First-principles data

Calculations on monoclinic Mg3Cd4SeTe6 (Cm) (+1% biaxial strain in the (001) plane) with PBEsol+D3 yield a strain energy per atom of 0.822 meV per atom and a direction-averaged in-plane stress σip (positive for tension) of 0.416 GPa. With HSE06@PBE, we obtain for trigonal MgBrI (P3m1) (+1.6% uniaxial strain along [11-20]) a calculated energy gap of 4.14 eV. With GGA-PBE, we obtain for alpha-MoB2 (P6/mmm) (-3% biaxial strain in the (0001) plane, other dimensions held) an average DOS within approximately ±0.2 eV of the Fermi level of 0.452 states/eV per atom and a Fermi-surface average of vF of 6.978 10⁵ m/s. With PET-OMAD-S (machine-learned potential), we obtain for rhombohedral PbSnSeTe (R3m) (at 3 GPa) a softest optical mode frequency at q = 0 (negative if unstable) of 64.68 cm-1. With r2SCAN+rVV10, we obtain for hexagonal MoP (at 10 GPa) a volume of 13.8 Å³ per atom. Measurements on MoP (P-6m2) at ambient pressure find a volume of 14.35 Å³/atom (diffraction). With r²SCAN, we obtain for orthorhombic Hf2TiWSi8 (C222) (+1.12% shear strain between [001] and [100]) an average DOS within approximately ±0.4 eV of the Fermi level of 0.285 states/eV per atom. Calculations on rhombohedral Ti2Mo2C3 (R3m) with PET-OMat-S (machine-learned potential) yield an E_form of -0.37 eV per atom. Calculations on trigonal ScGe2InTe5 (P3m1) (-0.5% biaxial strain in the (0001) plane) with GGA-PBE yield a density of states at the Fermi energy of 0.154 states/eV per atom. With PET-OMat-S (machine-learned potential), we obtain for tetragonal Pb5STe4 (I4/mmm) a K0 of 39 GPa. With r2SCAN0, we obtain for orthorhombic InAlAsBi (Pmm2) (-1% biaxial strain in the (100) plane) (remark: doubtful: the step to a band edge, which was taken from another method's bands, may not hold here) a calculated energy gap of 0.00 eV. With RPBE, we obtain for MgO2 (P42/mnm) an average DOS within approximately ±0.2 eV of the Fermi level of 1.742 states/eV per atom and a relative energy E_rel (reference: Pa-3 structure) of 800.6 meV per atom. Calculations on trigonal PdAl2Si2 (P-3m1) with PET-OMat-S (machine-learned potential) yield a volume of 17.4 Å³ per atom. With r²SCAN, we obtain for orthorhombic Ir3CrO6 (Cmmm) a largest single-site spin moment (m_max) of 3.600 μ_B. Calculations on rhombohedral MoTiN2 (R-3m) with PET-OMat-S (machine-learned potential) yield a K0 of 313 GPa. Calculations on monoclinic PtNi3GeSi3 (Pm) with MACE-MPA-0 (machine-learned potential) yield a softest optical mode frequency at q = 0 (negative if unstable) of 87.57 cm-1. Calculations on AlB2-type YB2 (+1.5% uniaxial strain along [1-100], other dimensions held) with optB88-vdW yield a calculated energy gap of 0.00 eV. Measurements on unstrained YB2 (P6/mmm) find a band gap of 0 eV (metallic, no gap). With DFT-LDA, we obtain for Ta2W2Se7Te (P3m1) an average DOS within approximately ±0.4 eV of the Fermi level of 0.375 states/eV per atom. Calculations on trigonal CaMg2Sb2 (P-3m1) (+1% uniaxial strain along [11-20], other dimensions held) with HSE06@PBE yield a calculated energy gap of 1.36 eV. Calculations on beta-Fe2PO5 (I41/amd) (+1.6% uniaxial strain along [001], other dimensions held) with GGA-PBEsol yield a net spin moment of 0.00 μB/atom. Calculations on half-Heusler LiInSn with PET-MAD-S 1.6 (machine-learned potential) yield a softest optical mode frequency at q = 0 (negative if unstable) of 155.1 cm-1. With PET-OMat-S (machine-learned potential), we obtain for orthorhombic GeSi2 (Imma) (at 4.5 GPa) a softest optical mode frequency at q = 0 (negative if unstable) of 96.89 cm-1. Calculations on monoclinic TiTaC2 (C2/m) with r²SCAN yield a volume of 10.7 Å³ per atom. With r²SCAN, we obtain for tetragonal LaZnSbO (P4/nmm) a K0 of 66 GPa. With GGA-PBE, we obtain for ZrTiO4 (P-4m2) (at 5 GPa) (remark: doubtful) a CBM effective mass of 1.01 mₑ.